{"formula": "K3Cu3As2", "sg": "R-3m", "xc": "PBEsol", "remark": "without LO-TO splitting", "top zone-centre optical mode [cm-1]": 294}
{"formula": "GaBAs2", "sg": "R3m", "case": "P = 5 GPa", "xc": "HSE06", "remark": "without LO-TO splitting", "top zone-centre optical mode [cm-1]": 689}
{"formula": "LiY2AuO2Te2", "sg": "P-4m2", "case": "under uniaxial strain of +2.4% in the [100] direction", "xc": "PBEsol", "remark": "without LO-TO splitting", "top zone-centre optical mode [cm-1]": 466}
{"formula": "ZrMo2N3", "sg": "R32", "xc": "MACE-MPA-0 (machine-learned potential)", "remark": "doubtful: it relaxed to a cell whose proportions differ from the given one's by over 8%; without LO-TO splitting", "top zone-centre optical mode [cm-1]": 498}
{"formula": "Ba2Ga", "sg": "I4/mmm", "xc": "vdW-DF2", "remark": "without LO-TO splitting", "top zone-centre optical mode [cm-1]": 88}
{"formula": "ScO2", "sg": "C2/m", "case": "+3% uniaxial strain along [100]", "xc": "r2SCAN", "remark": "without LO-TO splitting", "top zone-centre optical mode [cm-1]": 947}
{"formula": "Sr2AgO4", "sg": "I4/mmm", "xc": "PBEsol", "remark": "without LO-TO splitting", "top zone-centre optical mode [cm-1]": 659}
{"formula": "Ir2CoNi", "sg": "C2/m", "case": "+0.75% uniaxial strain along [100]", "xc": "r2SCAN", "remark": "without LO-TO splitting", "top zone-centre optical mode [cm-1]": 256}
{"formula": "MgZn2O3", "sg": "P3m1", "case": "under biaxial strain of +2% in the (0001) plane", "xc": "PBEsol", "remark": "without LO-TO splitting", "top zone-centre optical mode [cm-1]": 566}
{"formula": "Cd2Sn2NAs3", "sg": "C2", "xc": "r2SCAN", "remark": "without LO-TO splitting", "top zone-centre optical mode [cm-1]": 543}
{"formula": "TiPd7", "sg": "Fm-3m", "case": "(001)-plane biaxial strain: +3%, cell clamped out of plane", "xc": "PBEsol", "remark": "without LO-TO splitting", "top zone-centre optical mode [cm-1]": 210}
{"formula": "CaAuLiGe2", "sg": "I-4m2", "xc": "PBEsol", "remark": "without LO-TO splitting", "top zone-centre optical mode [cm-1]": 369}
{"formula": "CoZnSi", "sg": "P21/m", "case": "on the lattice of CoAlSi", "xc": "MACE-MPA-0 (machine-learned potential)", "remark": "without LO-TO splitting", "top zone-centre optical mode [cm-1]": 407}
{"formula": "BaCaF2", "sg": "R-3m", "xc": "LDA", "remark": "without LO-TO splitting", "top zone-centre optical mode [cm-1]": 336}
{"formula": "AlB2", "sg": "P6/mmm", "case": "+0.5% uniaxial strain along [0001]", "xc": "HSE06", "remark": "without LO-TO splitting", "top zone-centre optical mode [cm-1]": 1015, "expt.": "unstrained AlB2 (hexagonal AlB2-type, P6/mmm): highest zone-centre phonon 980 cm⁻¹ (Raman scattering)"}
{"formula": "CdHg3TeSe3", "sg": "Cm", "xc": "PET-OMat-S (machine-learned potential)", "remark": "without LO-TO splitting", "top zone-centre optical mode [cm-1]": 165}